Computed values

| formula | space group | method | formation energy per atom [eV atom⁻¹] | observed |
|---|---|---|---|---|
| NaNbSe2 | P63/mmc | r²SCAN+rVV10 | -1.20 | - |
| RbNaSiO3 | P21 | r²SCAN+rVV10 | -2.55 | - |
| HgWO4 | P2/c | r²SCAN+rVV10 | -1.73 | HgWO4 (C2/c): formation enthalpy -1.62 eV/atom (298 K) |
| V2Ga5 | P4/mbm | r²SCAN+rVV10 | -0.32 | formation enthalpy -116 kJ/mol (powder, 298 K, direct synthesis calorimetry) |
| V2IrBe3 | R-3m | r²SCAN | -0.39 | - |
| Rb3Tl2Cl5 | P4/mmm | r²SCAN+rVV10 | -1.85 | - |
| thortveitite-type Ca2As2O7 | - | r²SCAN | -2.27 | - |
| hexagonal GeSb4Te7 | P-3m1 | r²SCAN+D4 | -0.11 | formation enthalpy -135.32 kJ/mol (layered tetradymite-like, 298 K, silver-saturated, extrapolated from 455-505 K, EMF of galvanic cells) |